First-principles data

formula	space group	case	functional	remark	result	experiment
SnCa2SrTe4	I4/mmm	interstitial hydrogen atom	the study of a defect (r2SCAN, against HSE06's band edges)	-	defect's formation energy in mid-gap, under the growth that favours it 1.78 eV	-
Li2MgHf2N4	R-3m	-	r2SCAN	-	magnetic moment 0.0 μB per atom	-
zeta-V2O5	-	interstitial lithium atom	r2SCAN	may include the filling of a band	binding energy of one added Li atom 4.00 eV; voltage for one added Li atom 4.00 V	-
Os4Ti3Ge	Im-3m	-	PBEsol	-	density 14.35 g/cm³; energy above competing phases 18 meV/atom; states at Fermi level 0.09 per eV per atom	-
TlCo2As2	I4/mmm	-	r2SCAN	-	magnetic moment 0.0 μB per atom	-
KCu4As2	R-3m	(0001) surface, slab: large	r2SCAN	-	adsorption energy of CO by r2SCAN -0.33 eV	-
K2Si2O5	Pccn	-	r2SCAN	-	formation energy -2.7 eV per atom	K2Si2O5 (monoclinic, Cc): formation enthalpy = -2508.7 kJ/mol (298 K)
Ti5BaO11	P2_1/c	(011) facet	r2SCAN	-	surface energy 0.9 J/m²	-
beta-MoGe2	-	-	r2SCAN	-	volume 15 Å³ per atom	MoGe2 (Pnma): volume = 15.65 Å³/atom (diffraction)
Li3Sc4O5	P-3m1	-	r2SCAN+rVV10	-	volume 12 Å³ per atom	-
RuLa	Cmcm	-	r2SCAN	-	volume 26 Å³ per atom	-
Ni4W2Ta3	I4/mmm	-	r2SCAN	-	density 14.92 g/cm³; energy above competing phases 25 meV/atom; cohesive energy 6.72 eV/atom; states at Fermi level 0.44 per eV per atom	-
MoZn	Amm2	-	r2SCAN+rVV10	-	bulk modulus 165 GPa	-
HfRaN2	Cmce	-	r2SCAN+rVV10	-	formation energy -1.4 eV per atom	-
Sr3Ge4Se	I4/mcm	neutral Se vacancy, Se-rich	r2SCAN	-	formation energy 4.5 eV	-
Hf2O3Se	P21/c	-	r2SCAN	-	density 10.11 g/cm³; energy above competing phases 93 meV/atom; cohesive energy 7.11 eV/atom	-